Calculated properties

BEEF-vdW gives antifluorite sodium sulfide (Fm-3m) a volume of 23.7 Å³ per atom. Experimentally, Na2S (Fm-3m) has a volume of 23.39 Å³/atom (diffraction).